DFT results

| Compound | Symmetry | Method | Result | lab value |
|---|---|---|---|---|
| hcp magnesium | P6<sub>3</sub>/mmc | B3LYP | elastic stiffness coefficient c<sub>33</sub> 66.0 GPa; elastic stiffness coefficient c<sub>44</sub> 21.1 GPa; elastic stiffness coefficient c<sub>66</sub> 18.1 GPa | C33 = 61.7 GPa (hexagonal, single crystal, 293 K, ultrasonic), C44 = 16.4 GPa (single crystal, 298 K), C66 = 17 GPa (single crystal) |
| calcite calcium carbonate | R-3c | PBE+D3 | E<sub>form</sub> -2.3 eV per atom | formation enthalpy = -1207.6 kJ/mol (298 K) |
| zircon-type lutetium orthovanadate | I4<sub>1</sub>/amd | r2SCAN+D4 | unit-cell parameter a 6.998 Å; unit cell dimension c 6.206 Å | a = 7.024, c = 6.232 Å (zircon type) |
| Rb<sub>3</sub>Ti<sub>3</sub>O(PO<sub>4</sub>)<sub>3</sub>(P<sub>2</sub>O<sub>7</sub>) | Pca2<sub>1</sub> | PBE0 | unit-cell parameter a 18.418 Å; b lattice parameter 6.307 Å; unit cell dimension c 14.863 Å | a = 18.297, b = 6.304, c = 14.794 Å (orthorhombic, single crystal, 296.15 K, single-crystal XRD, on the paper's own axes) |
| BiMn<sub>2</sub>O<sub>5</sub> | Pbam | HSEsol | bulk modulus 159 GPa | bulk modulus = 138 GPa (synchrotron powder XRD in diamond anvil cell) |
| A15 niobium-germanium | - | BEEF-vdW | cell volume per atom 17 Å³/atom | volume = 17.25 Å³/atom (diffraction) |
| millerite (nickel(II) sulfide) | - | rev-vdW-DF2 | unit-cell parameter a 9.519 Å; unit cell dimension c 3.138 Å | a = 9.616, c = 3.152 Å (millerite, 298 K, X-ray diffraction) |
| cubic perovskite strontium titanate | - | hybrid DFT (HSE06) | cell volume per atom 12 Å³/atom | volume = 11.91 Å³/atom (diffraction) |
| orthorhombic aluminum tungstate | - | revTPSS | cell volume per atom 16 Å³/atom | - |
| chalcopyrite AgFeSe<sub>2</sub> | I-42d | PBE+U | magnetic moment 0.8 μB/atom | - |
| CsInCl<sub>3</sub> | I4/m | BLYP | cell volume per atom 37 Å³/atom | - |
| RbOs<sub>2</sub>O<sub>6</sub> | Fd-3m | DFT (PBEsol) | cell volume per atom 14 Å³/atom | volume = 14.37 Å³/atom (300 K, diffraction) |
| K3SmAs2S8 | C2/c | HSE06+D3 | cell volume per atom 26 Å³/atom | volume = 27.49 Å³/atom (220 K, diffraction) |
| AlVTe2O8 | P21/c | MS2 | cell volume per atom 13 Å³/atom | volume = 13.05 Å³/atom (298 K, diffraction) |
| HfAu2 | I4/mmm | DFT (r2SCAN) | cell volume per atom 18 Å³/atom | - |
| hexagonal close-packed osmium | - | DFT (r2SCAN) | longitudinal velocity of sound 5.97 km s⁻¹; shear-wave speed 3.53 km s⁻¹; T<sub>D</sub> 482 K | longitudinal speed of sound = 5750 m/s (polycrystal, 293 K), transverse speed of sound = 3340 m/s (hcp), Debye temperature = 500 K (0 K) |